Calculated properties

orthorhombic CsInCl₂ (cesium indium chloride) [Cmcm, No. 63], at the lattice parameters of CsAgCl₂ by HSE06 -> theoretical band gap 2.07 eV
trigonal ScInN₂ (scandium indium nitride) [P3m1, No. 156] by WC -> theoretical band gap 1.42 eV
PbHfO3 [I4/m] by PBE -> theoretical band gap 2.34 eV [lab value: PbHfO3 (perovskite, Pbam): band gap = 3.4 eV (optical measurement)]
CaLa2TiO6 [P21/c] by LDA -> theoretical band gap 3.33 eV
hexagonal SiSe₂ (silicon(IV) selenide) [P6₂22, No. 180] by PBEsol -> theoretical band gap 0.91 eV [lab value: SiSe2 (phase not stated): band gap = 2.4 eV]
orthorhombic InBN₂ [Cmm2, No. 35] by HSE06@PBE -> theoretical band gap 1.01 eV
cubic tantalum(IV) carbide, pressurized to 3 GPa by LDA (VWN) -> theoretical band gap 0.00 eV
CdCl2, sheet by LDA -> theoretical band gap 3.96 eV
trigonal ScCu₂InO₄ (scandium copper indium oxide) [P-3m1, No. 164] by WC -> theoretical band gap 0.71 eV
scheelite hafnium germanate by HSE06@PBE -> theoretical band gap 6.24 eV
ScTeCl, two-dimensional (2D) nanosheet, +2% uniaxial strain along the shortest lattice vector, other dimensions fixed by HSEsol -> theoretical band gap 2.93 eV
MnZnTiO4 [Imma], +1.5% uniaxial strain along [001] by LDA -> theoretical band gap 0.00 eV
2H-stannic sulfide [P-3m1, No. 164], pressurized to 4.5 GPa by LDA -> theoretical band gap 0.63 eV [lab value: SnS2 (P-3m1) at ambient pressure: band gap = 2.31 eV]
orthorhombic Al₄PAs₂Sb [Aem2, No. 39] by PBE -> theoretical band gap 1.08 eV
trigonal Zn₃SSeTe [P3m1, No. 156] by PBE+D4 -> theoretical band gap 0.33 eV
orthorhombic SiGe [Pmma, No. 51], uniaxial [001] strain of -2.4% by mBJ -> theoretical band gap 0.85 eV [lab value: Si0.5Ge0.5 (alloy, amorphous): optical gap = 1.45 eV (film, hydrogenated a-Si,Ge:H, about 50 at.% Ge, glow discharge, Tauc plot)]
Al2Se2Te [R3m] by r²SCAN+D3(BJ) -> theoretical band gap 0.00 eV
hexagonal intermetallic MgLaGa [P-62m, No. 189], at the lattice parameters of MgGdGa by PBEsol -> theoretical band gap 0.00 eV
monoclinic Mg₃Zn₅S₄Se₄ [Pm, No. 6], uniaxial [010] strain of -1.5% by HSE06@PBE -> theoretical band gap 2.88 eV
SnSb2Te4, sheet by HSE06 (remark: doubtful: the step to a band edge, which was taken from another method's bands, may not hold here) -> theoretical band gap 0.77 eV
cubic La₂FeAlO₆ (lanthanum iron aluminum oxide) [Fm-3m, No. 225], pressurized to 7.5 GPa by PBEsol+U -> theoretical band gap 2.04 eV
NiPt [P3m1], spins alternating (11-20) planes by PBE -> theoretical band gap 0.00 eV [lab value: Pt0.5Ni0.5 (alloy, disordered fcc, Fm-3m): band gap = 0 eV (a metal, no gap)]
tetragonal SrLaAlO₄ (lanthanum strontium aluminate) [I4mm, No. 107] by LDA+U -> theoretical band gap 2.94 eV
Cu3Au-type PdAu₃, uniaxial [001] strain of -3% by TPSS -> theoretical band gap 0.00 eV
monoclinic As₂Te₃ (diarsenic tritelluride) [C2/m, No. 12], uniaxial [100] strain of -0.8% by PBEsol+D3 -> theoretical band gap 0.00 eV [lab value: unstrained As2Te3 (C2/m): band gap = 1.0 eV (298 K)]
Sn2CSi5 [Cmm2], -0.75% uniaxial strain along [010] by r²SCAN -> theoretical band gap 0.00 eV
cubic BaZrO3 [Pm-3m] by RPBE -> theoretical band gap 3.11 eV [lab value: band gap = 4.74 eV (cubic perovskite, UV-visible transmittance)]
β-carborundum, ε_biax = +2% in the (111) plane by GW (G₀W₀@PBE) -> theoretical band gap 2.00 eV [lab value: unstrained SiC (β, sphalerite, F-43m): band gap = 2.3 eV (298 K)]
rhombohedral FeF3 [R-3c] by rSCAN -> theoretical band gap 3.54 eV
In3GaSe3S [P3m1], -2.4% biaxial strain in the (0001) plane by HSE06 -> theoretical band gap 1.72 eV
rhombohedral LaBi₂AlO₆ (lanthanum bismuth aluminum oxide) [R3, No. 146], pressurized to 7.5 GPa by HSE06@PBE -> theoretical band gap 3.94 eV
Sb2S3 [Pnma], +1.5% uniaxial strain along [010], other dimensions held by PBE+D3(BJ) -> theoretical band gap 1.21 eV [lab value: unstrained Sb2S3 (orthorhombic, Pnma): band gap = 1.72 eV (298 K, direct)]